Calculated properties

| crystal | space group | case | theory | remark | result | experiment |
|---|---|---|---|---|---|---|
| cubic pyrochlore calcium pyrotantalate | - | substitutional Ge on the O site (next to 4 Ca), site fraction 1/28 | DSH | - | calculated widest gap near the Fermi level 2.919 eV; calculated gap between filled and empty levels 1.428 eV; net spin moment of the cell 2 μB; largest spin moment on one atom 0.813 μB | - |
| orthorhombic CaV$_2$O$_5$ (calcium vanadium oxide) | Pmmn | - | hybrid DFT (HSE06) | doubtful | calculated widest gap near the Fermi level 3.374 eV | - |
| trigonal Zn$_5$CdS$_4$Te$_2$ | P3m1 | substitutional P on the S site (site 4 of 4), site fraction 1/16 | DFT-LDA | - | calculated widest gap near the Fermi level 0.340 eV; calculated gap between filled and empty levels 0.000 eV | - |
| chalcopyrite silver aluminum telluride | - | substitutional W on the Al site, site fraction 1/8 | GW (G0W0 from r2SCAN) | doubtful | calculated widest gap near the Fermi level 0.620 eV | undoped AgAlTe2 (I-42d): band gap 2.3 eV |
| monoclinic ordered CdSe$_{0.75}$Te$_{0.25}$ | Pc | substitutional Sb on the Te site, site fraction 1/4 | r2SCAN+rVV10 | - | calculated widest gap near the Fermi level 0.594 eV; calculated gap between filled and empty levels 0.000 eV | - |
| orthorhombic Na$_2$GaI$_3$ (sodium gallium iodide) | Immm | - | PBE0 | - | calculated widest gap near the Fermi level 3.916 eV; calculated gap between filled and empty levels 3.916 eV | - |
| gamma-magnesium orthosilicate | - | substitutional Pb on the Si site, site fraction 1/8 | r2SCAN+rVV10 | - | calculated widest gap near the Fermi level 3.220 eV; calculated gap between filled and empty levels 3.220 eV | undoped Mg2SiO4 (forsterite, Pnma): band gap 8.4 eV (single crystal) |
| B3 beryllium selenide | - | substitutional Si on the Be site, site fraction 1/27 | hybrid DFT (HSE06) | - | calculated widest gap near the Fermi level 1.625 eV; calculated gap between filled and empty levels 0.906 eV | undoped BeSe (adamantine, F-43m): band gap 4.3 eV (300 K) |
| rutile GeO2 | P42/mnm | - | B3PW91 | - | calculated widest gap near the Fermi level 3.937 eV; calculated gap between filled and empty levels 3.937 eV | band gap 4.68 eV (rutile, 10 K, optical absorption) |
| pyrite-type platinum diphosphide | Pa$\bar{3}$ | - | DFT-LDA | - | calculated widest gap near the Fermi level 1.044 eV; calculated gap between filled and empty levels 1.044 eV | - |
| tetragonal germanium diselenide (GeSe$_2$) | I$\bar{4}$2d | substitutional C on the Ge site, site fraction 1/10 | DFT (r2SCAN) | - | calculated widest gap near the Fermi level 1.912 eV; calculated gap between filled and empty levels 1.912 eV | undoped GeSe2 (amorphous): optical gap 2.1 eV (298 K) |
| rhombohedral ordered Ga$_{0.4}$Al$_{0.6}$N | R3m | neutral vacancy on the Ga sublattice (site 1 of 2), supercell size: 40 atoms | HSE03 | - | calculated widest gap near the Fermi level 1.022 eV; calculated gap between filled and empty levels 0.805 eV; net spin moment of the cell 3 μB; largest spin moment on one atom 0.641 μB | Ga0.4Al0.6N (alloy, wurtzite, P63mc): band gap 4.72 eV (film, 295 K, optical transmission) |
| tetragonal Cd$_2$Hg$_5$Te$_7$ (cadmium mercury telluride) | I$\bar{4}$m2 | - | hybrid DFT (HSE06) | - | calculated widest gap near the Fermi level 0.268 eV; calculated gap between filled and empty levels 0.268 eV | - |
| tetragonal Si$_3$Ge$_2$Sn | I$\bar{4}$m2 | - | HISS | - | calculated widest gap near the Fermi level 0.918 eV; calculated gap between filled and empty levels 0.918 eV | - |
| Rb2CaNiF6 | Fm-3m | - | PBE0 | - | calculated widest gap near the Fermi level 7.376 eV; calculated gap between filled and empty levels 7.376 eV; largest spin moment on one atom 1.805 μB | - |
| rhombohedral LAO | - | - | hybrid DFT (HSE06) | - | calculated widest gap near the Fermi level 5.514 eV; calculated gap between filled and empty levels 5.514 eV | band gap 5.6 eV (single crystal, optical measurement) |
| monoclinic SnGe$_6$Se$_3$Te$_4$ | Cm | - | hybrid DFT (HSE06) | - | calculated widest gap near the Fermi level 0.551 eV; calculated gap between filled and empty levels 0.551 eV | - |
| tetragonal Bi$_2$OS$_2$ | P4/nmm | substitutional Sb on the Bi site (4-fold site), 25% Sb substitution | mTASK | doubtful | calculated widest gap near the Fermi level 1.222 eV; calculated gap between filled and empty levels 1.222 eV | undoped Bi2OS2 (tetragonal layered, CeOBiS2 type, P4/nmm): band gap 0.99 eV (powder, diffuse reflectance) |
| Ba2TlNbO6 | R-3 | neutral Ba vacancy, 40-atom cell | hybrid DFT (HSE06) | - | calculated widest gap near the Fermi level 3.173 eV; calculated gap between filled and empty levels 0.000 eV; net spin moment of the cell 2 μB; largest spin moment on one atom 0.123 μB | - |
| monoclinic barium orthotitanate (Ba$_2$TiO$_4$) | P2$_1$/c | - | MVS | - | calculated widest gap near the Fermi level 5.078 eV; calculated gap between filled and empty levels 5.078 eV | - |
| rhombohedral ordered Mg$_{0.25}$Hg$_{0.25}$Zn$_{0.5}$S | R3m | - | DD-PBE0 | - | calculated widest gap near the Fermi level 2.193 eV; calculated gap between filled and empty levels 2.193 eV | - |
| orthorhombic RbKZnGe (rubidium potassium zinc germanide) | Amm2 | neutral interstitial K, supercell size: 32 atoms | MS0 | - | calculated widest gap near the Fermi level 0.626 eV; calculated gap between filled and empty levels 0.000 eV | - |
| cubic Y$_3$Cu$_3$Sb$_4$ (yttrium copper antimonide) | I$\bar{4}$3d | substitutional Bi on the Sb site, site fraction 1/16 | DD-r2SCANH | - | calculated widest gap near the Fermi level 0.618 eV; calculated gap between filled and empty levels 0.618 eV | - |
| monoclinic Ti$_3$SnO$_8$ (titanium tin oxide) | P2 | substitutional As on the O site (site 2 of 4), site fraction 1/16 | PBEsol+U | - | calculated widest gap near the Fermi level 0.915 eV; calculated gap between filled and empty levels 0.000 eV | - |